compound, symmetry, case, theory, remark, result, experiment
InCu, "P4/mmm, No. 123", optimized from a Cmmm geometry, GGA-PBEsol, -, enthalpy of formation 0.11 eV/atom, -
C14 CrBe2, -, (10-10)-plane biaxial strain: -1.6%, GGA-PBE, doubtful, atomic volume 8.6 A^3/atom, -
Ga4CdZnO8, "F-43m, No. 216", -, LDA, doubtful: it includes the strain energy of another functional's geometry, enthalpy of formation -2.08 eV/atom, -
indium nitride, "F-43m, No. 216", -, GGA-PBE, -, density ρ 6.637 g/cm3; nearest-neighbor distance averaged over all atoms 2.187 angstrom; lattice constant a 5.052 angstrom; shortest In–X distance (X any atom) 2.187 angstrom, "density = 6.97 g/cm³ (cubic, X-ray), a = 4.98 Å (3C, 298 K)"
Mo2SeS3, "P3m1, No. 156", (0001)-plane biaxial strain: +1.6%, GFN1-xTB (tight binding), doubtful: it relaxed to a cell whose proportions differ from the given one's by over 8%, atomic volume 19.0 A^3/atom, -
rubidium hexachlorostannate, "Fm-3m, No. 225", 1 GPa, HSE06, -, theoretical lowest direct bandgap 3.725 eV, "Rb2SnCl6 (Fm-3m) at ambient pressure: optical gap = 4.42 eV (powder, diffuse reflectance)"
α-PbO2-type titanium dioxide, -, -, GLLB-SC, -, theoretical lowest direct bandgap 4.763 eV, "TiO2 (anatase, I41/amd): smallest direct gap = 3.5 eV"
Ti2PtPdSi4, Pm, -, rVV10, -, atomic volume 16.0 A^3/atom, -
CuLi2I3, "P-3m1, No. 164", -, GGA-PBEsol, -, enthalpy of formation -0.93 eV/atom, -
tetragonal zirconium dioxide, -, "+3% [110] uniaxial strain, lateral dimensions fixed", GGA-PBEsol, -, low-frequency dielectric constant 113.9, "unstrained ZrO2 (tetragonal, P42/nmc): static permittivity = 26 (ceramic, 298 K, at 100 kHz)"
zinc-blende ZnS, "F-43m, No. 216", (001)-plane biaxial strain: -1%, CHGNet 0.3.0 (machine-learned potential), -, atomic volume 20.1 A^3/atom, unstrained ZnS (F-43m): volume = 19.78 Å³/atom (diffraction)
SnHfSrBaO6, "F-43m, No. 216", -, r²SCAN, -, atomic volume 14.0 A^3/atom, -